First-principles data

Crystal	Symmetry	System	Theory	Remark	Result	experiment
MoReS4	C2/m	2D slab, 1L	DFT-LDA	-	WF 4.66 eV	-
Te	Pm-3m	-	SevenNet-l3i5 (machine-learned potential)	-	G_Hill 7.10 GPa; Young's modulus (Voigt–Reuss–Hill average) 20.28 GPa; elastic tensor component C11 73.74 GPa; elastic tensor component C12 32.81 GPa; elastic tensor component C44 2.83 GPa; VRH Poisson's ratio 0.427	Te (A8, P3121): shear modulus 16.7 GPa; Te (P3121): Young's modulus 41 GPa; Te (hexagonal, P3121): Poisson's ratio 0.33
(11-20) ferroelectric LiNbO3 surface	R3c	7.8 Å thin film	HSE06@PBE	-	valence band maximum below the vacuum level 8.34 eV	-
ordered CdS0.75Se0.25	Amm2	-	Stillinger-Weber (force field)	-	average volume per atom 25.5 Å^3/atom	-
KTiZrSnO6	Cm	-	MACE-MPA-0 (machine-learned potential)	-	θD from the mean sound velocity 289.2 K	-
(11-20) ordered Hg0.5Zn0.5Te surface	R3m	8.9 Å thin film	HSE06 hybrid DFT	-	theoretical minimum vertical band gap 1.835 eV	-
Al4AsP3O16	I-4	-	DFT-LDA	-	me* 0.85 mₑ	-
SnSi2Ge3	Cm	neutral Sn-on-Si antisite (next to 2 Ge, 1 Si and 1 Sn), 36-atom cell, from the pure elements	SevenNet-0 (machine-learned potential)	-	formation energy 0.32 eV	-
ordered CaW0.5Mo0.5O4	C2	N_O center (site 1 of 4), 6.25% N-doped	PBE0@PBE	-	theoretical occupied-unoccupied gap 2.827 eV; net spin magnetization integrated over the cell 1 μB; largest single-site spin moment (m_max) 0.249 μB	-
Ba2ZrSnO6	I4/m	-	DFT (PBEsol)	-	lattice parameter a 5.869 Å; unit-cell edge length c 8.301 Å	-
rhombohedral graphite (C)	R-3m	sheet, 1 layer	DFT (PBEsol)	-	WF 4.35 eV	C (P63/mmc): work function 4.8 eV (film, 7 layers, Kelvin probe force microscopy in ultra-high vacuum)
La3Y3Nb2O14	Pm	-	r2SCAN meta-GGA	-	formation energy per atom -3.69 eV/atom	-
Mo3WS8	-	sheet	DFT (PBEsol)	-	EA 4.14 eV	-
(100) TiNiSi2 surface	Pmn21	5.7 Å thin film	DFT-LDA	-	WF 4.60 eV	-
ZrTa4C5	I4/m	-	DFT (PBEsol)	-	mean density of states in a window of roughly ±0.4 eV centred on EF 0.299 states/eV per atom	-
(010) Al6As5P surface	Cm	6.0 Å thin film	PBE+D3(BJ)	-	EA 4.93 eV	-
Co3NiAl4	Im-3m	-	PET-OMat-S (machine-learned potential)	-	bulk modulus K 169 GPa	-
ordered Mg0.25Zn0.75O	Cm	-	PBE0@PBE	-	theoretical energy gap 3.85 eV	Mg0.25Zn0.75O (alloy, P63mc): band gap 3.83 eV (film, optical absorption)
(010) In3P2Sb surface	Imm2	19.3 Å thin film	DFT (PBE)	doubtful: it includes the strain energy of another functional's geometry	surface energy γ 0.59 J m-2	-
CdTe	-	-	DFT (PBE)	-	average volume per atom 35.9 Å^3/atom	volume 34.01 Å³/atom (diffraction)
(10-10) Au2CuSn3 surface	P-3m1	7.4 Å thin film	DFT (PBEsol)	-	WF 4.26 eV	-
GeSb2Se4	R3m	2D slab, 1L	vdW-DF2	doubtful	WF 6.11 eV	-
rutile SnO2	P42/mnm	-	DFT (PBE)	-	lattice parameter a 4.832 Å; unit-cell edge length c 3.243 Å	a = 4.73, c = 3.18 Å (cassiterite)
VSn3S8	P-3m1	2D slab, 2-layer slab	DFT-LDA	-	net spin moment 0.07 Bohr magnetons per atom	-
rhombohedral GaF3	-	Fe_Ga center, on 1 of 8 sublattice sites	DFT (PBE)	-	lattice parameter a 5.125 Å; unit-cell edge length c 13.41 Å; average distance from the dopant site to its 6 nearest neighbors 1.960 Å; relative change in volume per atom 1.387 %	-
LaOs4As12	Im-3	neutral Os_As center, relative to the pure elements, supercell of 34 atoms	DFT (PBEsol)	-	formation energy 2.66 eV	-
W2Mo	P-3m1	(10-10) surface, 15.4 Å film	DFT (PBEsol)	-	WF 4.40 eV	-
ordered SnS1.25Se0.75	P3m1	Ta_Sn center (site 2 of 4), 25% Ta-doped	PBE0	doubtful: the step to a band edge, which was taken from another method's bands, may not hold here	theoretical occupied-unoccupied gap 0.000 eV	-
(001) Na3SbS4 surface	I-43m	7.1 Å thin film	HSE06@PBE	-	EA 3.85 eV	-
ordered Zr0.5Ti0.5SSe	P3m1	-	PBE0	-	theoretical max. energy gap near EF 1.158 eV; theoretical occupied-unoccupied gap 1.158 eV	-
Sn3PtSe8	P-3m1	-	r2SCAN meta-GGA	doubtful: it includes the strain energy of another functional's geometry	formation energy per atom -0.42 eV/atom	-
W2MoSi6	C222	neutral V_W center, relative to the pure elements, supercell of 36 atoms	r2SCAN meta-GGA	doubtful: it includes the strain energy of another functional's geometry	formation energy 2.53 eV	-